AlYN2 (P3m1)
functional: GGA-PBE
lowest optical phonon at the zone centre (negative if imaginary): 169.3 cm⁻¹

alpha-quartz SiO2, uniaxially strained by +2.4% along [0001]
functional: PET-MAD-S 1.6 (machine-learned potential)
volume: 13 Å³ per atom
experiment: unstrained SiO2 (P3121): volume 12.58 Å³/atom (diffraction)

Al3P2As (P3m1)
functional: GGA-PBEsol
volume: 21 Å³ per atom

antiperovskite Ca3NGe
functional: DFT-LDA
density of states within about 0.2 eV of the Fermi level: 0.755 states/eV per atom